formula	space group	case	method	average volume per atom [Å³/atom]	experimental value
ordered Ta₀.₅Nb₀.₅P	Pmm2	-	PBE	16	-
δ-WN	P-6m2	+1% biaxial strain in the (0001) plane	PBE	10	unstrained WN (P-6m2): volume = 10.23 Å³/atom (diffraction)
ThPd2Si2	I4/mmm	+2.4% biaxial strain in the (001) plane	PBEsol	18	-
CoNiSi₂	P2₁	-2.4% uniaxial strain along [100]	PBEsol	11	-
Fe₂PtNi₅	Pmmm	-1% biaxial strain in the (001) plane	EAM (force field)	11	-
ZrN	P6₃/mmc	+2.25% biaxial strain in the (10-10) plane	PET-OMat-S (machine-learned potential)	13	unstrained ZrN (Fm-3m): volume = 11.99 Å³/atom (diffraction)
ScGaTa2O8	Imm2	at 7.5 GPa	PBE	11	-
ordered Ga₀.₅Al₀.₅P	P4̄m2	-1% biaxial strain in the (001) plane	LDA	20	-
B₂NAs	P6̄m2	-	LDA	14	-
ordered CdS₀.₄Se₀.₂Te₀.₄	R3m	-	LDA	28	-
rocksalt InP	-	-	PBE	21	InP (F-43m): volume = 25.41 Å³/atom (diffraction)
SbGaAs₂	Cm	-	MACE-MPA-0 (machine-learned potential)	27	-
TaNbO₅	Pm	+1.6% biaxial strain in the (001) plane	PBEsol	14	-
MnFe₂Co₂Ni₇	Pmmm	-3% biaxial strain in the (001) plane	PBE	11	-
18R-ZnS	-	-	PET-MAD-S 1.6 (machine-learned potential)	20	ZnS (P63mc): volume = 19.81 Å³/atom (diffraction)
GeHf2O6	C2	-	SevenNet-l3i5 (machine-learned potential)	21	-
Mn₄Pd₇Ge₆	Im3̄m	-	PBE	16	-
Cs₄GaVAs₄	I222	-3.6% biaxial strain in the (010) plane	PET-OMat-S (machine-learned potential)	36	-
Ge3Si3N8	Cc	-0.5% biaxial strain in the (100) plane	PBEsol	11	-
Bi₂Te₃	C2/c	-	PBEsol	33	Bi2Te3 (R-3m): volume = 33.87 Å³/atom (diffraction)
LuBa₂Cu₃O₆	P4/mmm	+2.4% uniaxial strain along [001]	PW91	15	unstrained LuBa2Cu3O6 (P4/mmm): volume = 14.55 Å³/atom (diffraction)
ZnHgSSe	R3m	+0.5% biaxial strain in the (0001) plane	Stillinger-Weber (force field)	24	-
ordered In₀.₅Ga₀.₅As	Aem2	-	PBEsol	25	-
ordered Mg₀.₅Zn₀.₅Se₀.₂₅Te₀.₇₅	Fmm2	-	PBEsol	29	-